When a 2D sheet of WMo₂S₆ in Cm (1L nanosheet) is calculated with DFT (LDA), the valence band maximum below the vacuum level is 6.1 eV.
We ran DFT-PBEsol on the beta-platinous iodide(010) surface in P2₁/c (t_film = 12.8 Å) and found that its theoretical band gap Eg is 0.4 eV.
We ran DFT-HSE06 on InAlP₂ in R3m and found that its theoretical smallest direct gap is 2.270 eV. As measured, In0.5Al0.5P (zincblende random alloy, F-43m) has a smallest direct gap of 2.6 eV (film, low-temperature optical absorption).
When face-centered cubic technetium is calculated with DFT-PBE, the density of states within about 0.4 eV of the Fermi energy is 1.084 states/eV per atom.
We ran DFT-PBEsol on the tetragonal iron hemiboride(101) surface (t_film = 4.8 Å) and found that its density of states within about 0.2 eV of the Fermi energy is 0.834 states/eV per atom, its spin polarisation in the vicinity of the Fermi level is -44.34 % and its largest single-site spin moment (m_max) is 2.379 μ_B.
We ran DFT (LDA) on lautite (CuAsS) in Pnma and found that its formation energy is -0.2 eV/atom. As measured, it has a formation enthalpy of -64.3 kJ/mol, or -0.222 eV per atom (at 298 K, by electromotive force measurements).
When the V_Se⁰ defect (site 4 of 6) in HfTaSe₃Te in Pm (supercell size: 24 atoms, reference: pure elements) is calculated with PET-MAD-S 1.6 (machine-learned potential) (remark: doubtful: it includes the strain energy of another functional's geometry), the E_f is 3.7 eV.
We ran DFT-PBEsol on gallium monophosphide and found that its theoretical smallest direct gap is 1.774 eV. In the lab, it shows a smallest direct gap of 2.8 eV (zincblende, 0 K).